Simulation summary

PBE+D3(BJ) gives trigonal ordered Ta0.25Nb0.75Te2 (space group P3m1) a calculated band gap of 0.00 eV.
PET-MAD-S 1.6 (machine-learned potential) gives rhombohedral ordered SnS1.75Se0.25 (space group R3m) (+1.5% [1-100] uniaxial strain, lateral dimensions fixed) an energy relative to the unstrained cell of 1.463 meV/atom and a uniaxial stress, positive in tension of 1.263 GPa.
GGA-PBE gives rhombohedral Sc2YTiO6 (space group R32) a volume of 12.5 Å³/atom.
GGA-PBE predicts that trigonal In2Cu9Au (space group P3m1) has a volume of 14.8 Å³/atom.
WC gives trigonal Al4B4N5As3 (space group P3m1) a density of states within about 0.4 eV of the Fermi level of 0.116 states/eV per atom.
MACE-MPA-0 (machine-learned potential) gives tetragonal Sn2PbBaO6 (space group P4/mmm) (uniaxial [110] strain of -0.8%) an energy relative to the unstrained cell of 0.585 meV/atom and a uniaxial stress, positive in tension of -1.640 GPa.
GGA-PBEsol predicts that tetragonal NdLaNa2O4 (space group I-4m2) (+3% [110] uniaxial strain, lateral dimensions fixed) (remark: doubtful: the cells may be in different spin or electronic states, so their differences needn't come from the stated change) has a largest spin moment on one atom of 2.835 μB and an energy relative to the unstrained cell of -29.04 meV/atom.
GGA-PBE gives zinc-blende GaAs (space group F-43m) (uniaxial [110] strain of +1%) a lowest optical phonon at the zone centre (negative if imaginary) of 253.3 cm⁻¹.
GGA-PBEsol predicts that cubic BiCuLi2 (space group Fm-3m) (under 12 GPa pressure) (remark: without LO-TO splitting) has a top optical phonon of 416 cm-1.
r²SCAN predicts that tetragonal AlSc2N3 (space group I-4m2) has a calculated smallest direct gap of 2.797 eV.
GGA-PBEsol predicts that cubic PtTlRbI6 (space group F-43m) has a density of 6.237 g/cm³, a mean distance to the nearest neighbour of 2.934 Å, a lattice constant a of 10.99 Å and a mean distance from the Tl site to its 12 nearest neighbours of 3.886 Å.
rSCAN gives wurtzite InN (space group P63mc) a shear modulus (Hill average) of 60.09 GPa, a Young's modulus (Hill average) of 158.1 GPa, an elastic constant C11 of 231.4 GPa, an elastic constant C12 of 114.9 GPa, an elastic constant C13 of 90.05 GPa and an elastic constant C33 of 236.0 GPa. In experiments on it, the C12 is 104 GPa (wurtzite, 300 K). In experiments on InN (P63mc), the C11 is 225 GPa (film, grazing-incidence inelastic x-ray scattering), the C13 is 108 GPa (film, grazing-incidence inelastic x-ray scattering) and the C33 is 265 GPa (film, grazing-incidence inelastic x-ray scattering).
GGA-PBEsol gives tetragonal BiKF6 (space group P4_2/mcm) a volume of 17.8 Å³/atom. Measurements on BiKF6 (P-4c2) find a volume of 17.33 Å³/atom (diffraction).
GGA-PBE predicts that cubic Mn2CoFe (space group Fm-3m) has a net moment of 1.74 μB/atom.
DFT-LDA gives rhombohedral GeSi2C2 (space group R3m) an energy of formation of 0.57 eV/atom.
HSE06@PBE gives orthorhombic ordered Ga0.75Al0.25As (space group Pmm2) (uniaxial [100] strain of +2%) a calculated band gap of 1.39 eV. As measured, Ga0.75Al0.25As (alloy, F-43m) has a band gap of 1.81 eV (film, 300 K, direct, reflectivity).
GGA-PBE gives BaTiO3 (space group Amm2) (+3% uniaxial strain along [010], other dimensions held) a mean distance to the nearest neighbour of 2.060 Å, a shortest distance from Ba to its first shell of neighbours of 2.766 Å and a longest distance from Ba to its first shell of neighbours of 3.093 Å.
HSE03 predicts that Ag2PbSnO4 (space group P-3m1) (at 4 GPa) has a calculated band gap of 0.00 eV.
GGA-PBEsol gives PbRuPAs (space group P3m1) a volume of 23.0 Å³/atom.
GGA-PBE predicts that orthorhombic VWO4 (space group Pmma) (uniaxial [100] strain of +0.5%) has a longest distance from W to its first shell of neighbours of 1.994 Å and a mean transverse strain of -0.214 %.
rigid-ion Morse (force field) gives tetragonal ZnCaO2 (space group P-4m2) (remark: doubtful: it relaxed to a cell whose proportions differ from the given one's by over 8%) a volume of 12.6 Å³/atom.
PET-OMat-S (machine-learned potential) predicts that monoclinic ordered In0.625Al0.375N (space group C2/m) (ordered C2/m structure with 58% unlike-atom pairs) has an energy relative to the C2/m order with 50% unlike pairs of 0.908 meV/atom.
GGA-PBEsol gives an ultrathin sheet of MoS2 an electron affinity of 4.18 eV.
GGA-PBEsol gives tetragonal Al2FeLa3O9 (space group P4/mmm) a volume of 10.8 Å³/atom.
PET-OMat-S (machine-learned potential) predicts that tetragonal CuSi2 (space group I4/mcm) has an elastic constant C44 of 7.09 GPa.
PET-MAD-S 1.6 (machine-learned potential) gives tetragonal In2SnSe4 (space group I-4m2) a volume of 26.5 Å³/atom.
DFT-LDA gives monoclinic AlGa2InSb4 (space group Cm) a density of 5.417 g/cm³, a mean distance to the nearest neighbour of 2.649 Å, a lattice constant a of 16.21 Å, a lattice constant b of 4.352 Å, a lattice constant c of 7.543 Å and a β of the conventional cell of 117.7 °.
optB86b-vdW predicts that PdNi6Cu2Sn3 (space group P-3m1) (-4.5% biaxial strain in the (0001) plane) has a density of states within about 0.4 eV of the Fermi level of 0.516 states/eV per atom.
MACE-MPA-0 (machine-learned potential) gives tetragonal Cs2SbCl6 (space group I4_1/amd) ((100)-plane biaxial strain: -4.5%) an energy relative to the unstrained cell of 6.798 meV/atom and a mean in-plane stress, positive in tension of -0.726 GPa.
MACE-MPA-0 (machine-learned potential) gives monoclinic SnIn2Cd3O8 (space group Cm) a bulk modulus of 117 GPa.
r²SCAN predicts that tetragonal VBiCuO4 (space group P4_322) has a net moment of 0.14 μB/atom.
GGA-PBE gives orthorhombic Zr2BiKO6 (space group Pmm2) a calculated band gap of 3.30 eV.